Simulation summary

Ag3Cu3V2Te8 (R3m), temperature: 600, carriers: electrons, doping: 19 / r2SCAN's bands with HSE06's correction to the gap (with spin-orbit coupling) / calculated band gap in the presence of spin-orbit coupling 1.07 eV
CdSnO3 (Pnma), temperature: 300, bands: hse06, carriers: electrons, doping: 19 / derived from HSE06 and from r2SCAN's bands fitted to HSE06's (with spin-orbit coupling) / calculated band gap in the presence of spin-orbit coupling 2.57 eV [measured: optical gap 3.0 eV (at an unstated temperature)]
TiGe7O16 (Cmmm) / hybrid DFT (HSE06) / calculated band gap in the presence of spin-orbit coupling 3.91 eV / volumetric mass density 5.97 g/cm³ / energy relative to competing phases 17 meV/atom
SnGaInZnO$_6$ (R3), temperature: 300, bands: hse06, carriers: electrons, doping: 19 / derived from HSE06 and from r2SCAN's bands fitted to HSE06's (with spin-orbit coupling) / calculated band gap in the presence of spin-orbit coupling 3.29 eV
wurtzite AlAs, temperature: 300, bands: hse06, carriers: holes, doping: 19 / derived from HSE06 and from r2SCAN's bands fitted to HSE06's (with spin-orbit coupling) / calculated band gap in the presence of spin-orbit coupling 2.29 eV [measured: AlAs (phase not stated): band gap 2.22 eV (77 K, indirect, excitonic gap, photoluminescence)]
CsTl3Mn2Sn2Te8 (P222) / hybrid DFT (HSE06) / calculated band gap in the presence of spin-orbit coupling 1.35 eV
Cu$_{14}$BaO$_8$ (P3$_1$21) / r2SCANh / calculated band gap in the presence of spin-orbit coupling 1.82 eV / volumetric mass density 5.97 g/cm³ / energy relative to competing phases 50 meV/atom